Computed values

At the revPBE level, TiN (titanium nitride) (pressure: 3 GPa) shows a calculated E_g of 0.0 eV. In the lab, TiN (rock-salt (B1), Fm-3m) at ambient pressure shows a band gap of 0 eV (a metal, no gap). According to r2SCAN meta-GGA, MgSnN2 (space group R-3m) has a calculated E_g of 2.5 eV. Measurements on MgSnN2 (alloy, Fm-3m) find a band gap of 2.3 eV. According to r2SCAN meta-GGA, RbKS₃ (space group Cmc2₁, #36) has a calculated E_g of 1.7 eV. According to PBE+D3(BJ), ZrMo₃S₈ (space group Pmm2, #25) (+1.2% equibiaxial strain in (010)) has a calculated E_g of 0.0 eV.